Volume: theory against experiment

C36H32O4 (P-1): calculated: rVV10 9.108 Å³/atom | expt.: 9.75 Å³/atom (293 K, diffraction); 9.74 Å³/atom (293 K, diffraction)
Hf2Ni (I4/mcm): calculated: HSE 17.98 Å³/atom; r²SCAN 17.72 Å³/atom; SevenNet-0 (machine-learned potential) 17.89 Å³/atom; DFT-LDA 16.65 Å³/atom; GGA-PBE 17.95 Å³/atom | expt.: 17.95 Å³/atom (diffraction)
SrTl (Pm-3m): calculated: r²SCAN 33.64 Å³/atom; PET-OMAD-S (machine-learned potential) 32.67 Å³/atom; GGA-PBEsol 32.56 Å³/atom; GGA-PBE 34.96 Å³/atom; DFT-LDA 30.83 Å³/atom | expt.: 32.92 Å³/atom (diffraction); 32.58 Å³/atom (diffraction)
C4H3Cl2NS (P21/c): calculated: r²SCAN+D3(BJ) 14.26 Å³/atom; rVV10 14.05 Å³/atom; PET-OMAD-S+D3(BJ) (machine-learned potential) 13.52 Å³/atom; DFT-LDA 12.94 Å³/atom; HSE06+D3(BJ) 14.48 Å³/atom | expt.: 15.05 Å³/atom (293 K, diffraction)
CaSn(H2PO2)6 (R-3): calculated: r²SCAN+rVV10 11.9 Å³/atom | expt.: 12.52 Å³/atom (100 K, diffraction)
EuPS3 (P21/c): calculated: r²SCAN 23.37 Å³/atom; GGA-PBE 23.72 Å³/atom | expt.: 23.32 Å³/atom (diffraction)
LuAuSn (F-43m): calculated: SCAN 23.31 Å³/atom; r²SCAN 24.03 Å³/atom; GGA-PBE 24.6 Å³/atom; DFT-LDA 22.8 Å³/atom; GGA-PBEsol 23.5 Å³/atom | expt.: 23.58 Å³/atom (diffraction)
C6H18ClN3O7S (P31c): calculated: r²SCAN+rVV10 7.82 Å³/atom | expt.: 8.16 Å³/atom (300 K, diffraction)
TbAg2Si2 (I4/mmm): calculated: mBEEF 18.35 Å³/atom; GGA-PBEsol 17.92 Å³/atom; r²SCAN 18.36 Å³/atom; SevenNet-0 (machine-learned potential) 18.77 Å³/atom | expt.: 18.29 Å³/atom (diffraction)
Co2Mn3O8 (Pmn21): calculated: r²SCAN+U 10.13 Å³/atom; HSE 10.06 Å³/atom; r²SCAN 9.92 Å³/atom | expt.: 10.16 Å³/atom (diffraction)
AgIO4 (I41/a): calculated: GGA-PBEsol 13.55 Å³/atom; SevenNet-0 (machine-learned potential) 15.15 Å³/atom; r²SCAN 14.21 Å³/atom; DFT-LDA 12.55 Å³/atom; PET-OMat-S (machine-learned potential) 14.97 Å³/atom | expt.: 14.51 Å³/atom (diffraction)
Rb2Ag2GeS4 (C2/c): calculated: r²SCAN+rVV10 25.68 Å³/atom; r²SCAN 26.7 Å³/atom | expt.: 26.06 Å³/atom (diffraction); 26.06 Å³/atom (296 K, diffraction)
NbMnSi (P-62m): calculated: GGA-PBEsol 13.39 Å³/atom; r²SCAN 14.36 Å³/atom; GGA-PBE 13.8 Å³/atom; WC 13.53 Å³/atom; HSE 15.02 Å³/atom | expt.: 14.07 Å³/atom (diffraction)
C4H4N6O4 (P21/c): calculated: r²SCAN+rVV10 9.55 Å³/atom | expt.: 10.19 Å³/atom (294 K, diffraction)
CsMoO(P2O7) (P21/c): calculated: r²SCAN+U 15.42 Å³/atom | expt.: 15.10 Å³/atom (diffraction)
C3H11ClNOP (P-1): calculated: r²SCAN+rVV10 9.65 Å³/atom | expt.: 9.91 Å³/atom (106 K, diffraction)